Computed values

| Crystal | Symmetry | Case | Method | Result | measured |
|---|---|---|---|---|---|
| Mo2W | P-3m1 | - | r2SCAN | density of states N(E) averaged over approximately E_F ± 0.2 eV 0.502 states/eV per atom; ⟨v_F⟩ 8.013 10⁵ m/s | - |
| SnSi5C3Ge3 | Cm | - | SevenNet-0 (machine-learned potential) | bulk elastic modulus 99 GPa | - |
| ZnMgGe2O6 | R3 | +2.4% strain applied along the [11-20] axis | mBJ | electron band mass 0.37 m0 | - |
| zinc-blende cadmium sulfide | - | P = 2 GPa | Stillinger-Weber (force field) | average volume per atom 24.1 Å^3/atom | CdS (F-43m) at ambient pressure: volume 24.81 Å³/atom (diffraction) |